We ran r2SCAN+SOC on tetragonal Y3HfZn4 (P4/mmm) and found that its average volume per atom is 21 Å^3/atom.

We ran SevenNet-0 (machine-learned potential) on Fe2Al3Ga (C2) and found that its average volume per atom is 13 Å^3/atom.

When cubic ScPdZnSn (F-43m) is calculated with r2SCAN+SOC, the average volume per atom is 18 Å^3/atom.

We ran r2SCAN+SOC on orthorhombic La3Bi2Se (Immm) and found that its DOS within ~0.2 eV of E_F is 0.379 states/eV per atom.

When orthorhombic CdGeAsP (I212121) is calculated with SOGGA, the largest normal-mode wavenumber at the simulation cell's Brillouin-zone center is 358.5 cm-1.

We ran HSE on orthorhombic Al4NP3 (Amm2) ((001) in-plane biaxial strain of +1.5%, no out-of-plane cell relaxation) and found that its calculated minimum direct band gap is 0.355 eV.

When TeSbI (P3m1) is calculated with LDA (VWN), the calculated minimum direct band gap is 0.844 eV.

When Hf5Ru3 (P4/mmm) is calculated with MACE-MPA-0 (machine-learned potential), the elastic stiffness coefficient c44 is 57.41 GPa, the VRH Poisson's ratio is 0.318, the longitudinal acoustic velocity (polycrystalline average) is 4.405 km s⁻¹, the transverse acoustic velocity v_T in polycrystalline form is 2.276 km s⁻¹ and the θ_D from elastic constants is 288.4 K.

When MgAl2O4 spinel (Fd-3m) (+2% uniaxial strain along [110]) is calculated with GGA-PBEsol, the calculated band-gap energy is 5.0 eV.

We ran MACE-MPA-0 (machine-learned potential) on hexagonal TiSiC2 (P63mc) and found that its B_0 is 135 GPa.

We ran HSE on cubic ScAgCuAl (F-43m) (remark: without LO-TO splitting) and found that its maximum zone-center phonon frequency (no LO-TO splitting) is 254 cm-1.

When Mg3Cu3Ge (R-3m) is calculated with GGA-PBEsol, the enthalpy of formation is 0.0 eV atom⁻¹.

When cinnabar cadmium telluride (P3121) is calculated with LDA, the calculated minimum direct band gap is 0.286 eV. When CdTe (F-43m) is measured, the band gap is 1.56 eV (bulk).

When WZ indium phosphide (uniaxial strain ε = +1% along [1-100]) is calculated with GGA-PBEsol, the average volume per atom is 25 Å^3/atom. Measurements on unstrained InP (F-43m) find a volume of 25.41 Å³/atom (diffraction).

We ran AM05 on Pt2AlGaGe2 (P-4m2) and found that its mixing energy relative to PtGaGe and PtAlGe in the F-43m structure is -0.758 meV/atom.

When cubic V7Pt (Im-3m) is calculated with GGA-PBEsol, the DOS within ~0.2 eV of E_F is 0.918 states/eV per atom, the G_VRH is 72.32 GPa, the polycrystalline Young's modulus (Hill) is 195.7 GPa, the elastic stiffness coefficient c11 is 364.9 GPa, the elastic stiffness coefficient c12 is 149.6 GPa and the elastic stiffness coefficient c44 is 55.13 GPa.